Compound  Symmetry  System  Method  Result  experiment
ordered In0.5Al0.5P  P-4m2, No. 115  -  MACE-MPA-0 (machine-learned potential)  bulk modulus 87 GPa  -
O3-type sodium chromium disulfide  -  -  PET-OMat-S (machine-learned potential)  volume 18.1 Å³ per atom  volume = 17.77 Å³/atom (300 K, diffraction)
TiBiAl2O6  R32, No. 155  -  r²SCAN  volume 10.1 Å³ per atom  -
Ta2WMo2  I4mm, No. 107  under biaxial strain of +0.75% in the (001) plane  GGA-PBEsol  volume 16.3 Å³ per atom  -
GeSb2Se4  I-4m2, No. 119  -  DFT-LDA  volume 25.0 Å³ per atom  -
4H-silicon carbide  -  input structure in space group P63mc  GGA-PBE  bulk modulus 213 GPa  bulk modulus = 220 GPa (4H, 300 K)
Sn2GeMgO4  -  two-dimensional structure, uniaxial ε = -0.8% along the shortest lattice translation  HSE06@PBE  calculated smallest direct gap 3.349 eV  -
Ga2AlPAs2  Pm  +2% biaxial strain in the (001) plane  SevenNet-0 (machine-learned potential)  volume 23.2 Å³ per atom  -